Computed values

With SevenNet-l3i5+D3(BJ) (machine-learned potential), we obtain for TiSn2S3Se3 (space group P3m1, #156) a lowest zone-centre optic mode frequency (negative when imaginary) of 21.68 1/cm. With MACE-MPA-0 (machine-learned potential), we obtain for Rb2AuMnCl6 (space group P-3m1, #164) a lowest zone-centre optic mode frequency (negative when imaginary) of -79.03 1/cm. Calculations on AgNiAl3 (space group R3m, #160) with EAM (force field) yield a lowest zone-centre optic mode frequency (negative when imaginary) of 65.25 1/cm. Calculations on SnGeSiN4 (space group Pm) with PET-OMAD-S (machine-learned potential) yield a lowest zone-centre optic mode frequency (negative when imaginary) of 75.51 1/cm. Calculations on anti-CdI2-type tantalum hemicarbide (+2.4% biaxial (0001) strain at constant perpendicular cell length) with DFT (PBEsol) yield a lowest zone-centre optic mode frequency (negative when imaginary) of 119.2 1/cm. With SevenNet-l3i5 (machine-learned potential), we obtain for MgCd2Zn3O6 (space group R3, #146) a lowest zone-centre optic mode frequency (negative when imaginary) of 64.69 1/cm. Calculations on TaS2 (tantalum disulfide) (space group R-3m, #166) with r2SCAN+rVV10 yield a lowest zone-centre optic mode frequency (negative when imaginary) of 221.0 1/cm. With PET-MAD-S 1.6 (machine-learned potential), we obtain for TaW2Ti (space group Pmmm) a lowest zone-centre optic mode frequency (negative when imaginary) of 113.5 1/cm. With rev-vdW-DF2, we obtain for SnGeS2 (space group P4/nmm, #129) a lowest zone-centre optic mode frequency (negative when imaginary) of -56.96 1/cm. Calculations on cubic cadmium fluoride (-3% uniaxial deformation along [110]) with DFT (PBEsol) yield a lowest zone-centre optic mode frequency (negative when imaginary) of 201.7 1/cm, a direction-averaged optical dielectric constant of 2.865 and a long-wavelength index of refraction (isotropic average) of 1.693. When unstrained CdF2 (Fm-3m) is measured, the electronic permittivity is 2.4 and the refractive index is 1.56 (at 589 nm, 298 K). With DFT (PBEsol), we obtain for ZnO (zinc oxide) (space group F-43m, #216) (-3% biaxial strain parallel to (110)) a lowest zone-centre optic mode frequency (negative when imaginary) of 394.6 1/cm. With GFN1-xTB (tight binding), we obtain for InGaPAs (space group R3m, #160) (+2.4% biaxial (0001) strain at constant perpendicular cell length) a lowest zone-centre optic mode frequency (negative when imaginary) of 43.14 1/cm.